* LN-type ZnTiO₃, +1.5% strain applied along the [11̄00] axis: GGA-PBE volume 10.7 Å³ per atom
* Cd3GaN in Pm-3m: WC density of states within about 0.2 eV of the Fermi level 0.591 states/eV per atom
* Si₃N₄ in I4̄3d, cubic, using the Ge₃N₄ cell parameters: PBE0@PBE theoretical smallest direct gap 4.716 eV; vs expt.: unstrained Si3N4 (cubic spinel, Fd-3m): band gap 4.8 eV (powder, soft X-ray absorption and emission spectroscopy)
* CdI2-type HfSe₂, +1.6% equibiaxial strain in (0001): PBE+D3(BJ) strain normal to the (0001) plane -0.640 %
* ordered Ba₀.₅Sr₀.₅HfO₃ in Fm3̄m, cubic: GGA-PBE energy relative to the P4/mmm order with 33% unlike pairs 3.052 meV/atom
* ordered TiSn₀.₅Si₀.₅O₄ in Pmmm, orthorhombic, at p = 16 GPa: r²SCAN volume 9.7 Å³ per atom
* ordered In₀.₄Ga₀.₄Al₀.₂As in Cm, monoclinic, +0.5% strain applied along the [001] axis: GFN1-xTB (tight binding) (remark: doubtful: the reference from which the result counts may be unsound) energy relative to the unstrained cell -5.501 meV/atom
* thortveitite-type Mn₂P₂O₇, +0.5% equibiaxial strain in (100): r²SCAN magnetic moment 0.91 μB per atom
* W₃Mn₃B₄ in Amm2, orthorhombic: optB86b-vdW density of states within about 0.2 eV of the Fermi level 0.560 states/eV per atom, spin polarisation near the Fermi level 15.04 %, largest spin moment on one atom 1.894 μB
* ZnB₄Ge in Pmmm, orthorhombic, at p = 3 GPa: GGA-PBEsol volume 9.3 Å³ per atom
* Li₂TiSiO₅ in P4/nmm, tetragonal, -0.75% equibiaxial strain in (001): GGA-PBEsol (remark: without LO-TO splitting) highest zone-center phonon 998 cm⁻¹
* InBP2 in P-6m2: rVV10 theoretical band gap 0.00 eV